At the DFT (PBEsol) level, Na2TaNbO6 [C2, No. 5] shows a computed maximum gap around the Fermi energy of 3.916 eV and a computed HOMO-LUMO gap of 3.916 eV.
At the DFT (PBE) level, substitutional Cl on the O site (site 1 of 2) in BaZrO3 [I4/mcm, No. 140] (Cl doping level: 16.7%) shows a computed maximum gap around the Fermi energy of 2.721 eV and a computed HOMO-LUMO gap of 0.000 eV. Experiment gives undoped BaZrO3 (perovskite, Pm-3m) a band gap of 5.0 eV (powder, optical spectroscopy).
According to PBE0, substitutional P on the O site (site 2 of 4) in HfZrTi2O8 [Cmm2, No. 35] (P doping level: 12.5%) (remark: doubtful) has a computed maximum gap around the Fermi energy of 1.761 eV.
According to HSE06@PBE, substitutional N on the O site (site 3 of 3) in SiO2 [Ima2, No. 46] (N doping level: 6.25%) has a computed maximum gap around the Fermi energy of 3.576 eV, a computed HOMO-LUMO gap of 2.788 eV, a total magnetization of the cell of 1 μ_B and a maximum site-projected spin moment of 0.280 μ_B. Experiment gives undoped SiO2 (phase not stated) a band gap of 9.0 eV (indirect).
At the HSE06 hybrid DFT level, Al substituting for Si in La2Si3O9 [P63/m] (1 in 6) shows a computed maximum gap around the Fermi energy of 5.608 eV, a computed HOMO-LUMO gap of 0.317 eV, a total magnetization of the cell of 1 μ_B and a maximum site-projected spin moment of 0.283 μ_B.
At the r2SCAN meta-GGA level, a neutral O monovacancy (site 3 of 6) in Mg3GaAlO6 [R3m, No. 160] (44 atoms/cell) shows a computed maximum gap around the Fermi energy of 2.070 eV and a computed HOMO-LUMO gap of 2.070 eV.
At the r2SCAN meta-GGA level, substitutional Ga on the Si site in Sn3Si3N8 [P-6, No. 174] (substituted fraction x = 1/6) (remark: doubtful) shows a computed maximum gap around the Fermi energy of 1.698 eV.
At the PBE0@PBE level, a neutral S-on-Se antisite in Ge2SSe [Pmn21] (32-atom cell) shows a computed maximum gap around the Fermi energy of 2.117 eV and a computed HOMO-LUMO gap of 2.117 eV. When undoped Ge2SSe (alloy, Pnma) is measured, the band gap is 1.28 eV (optical absorption).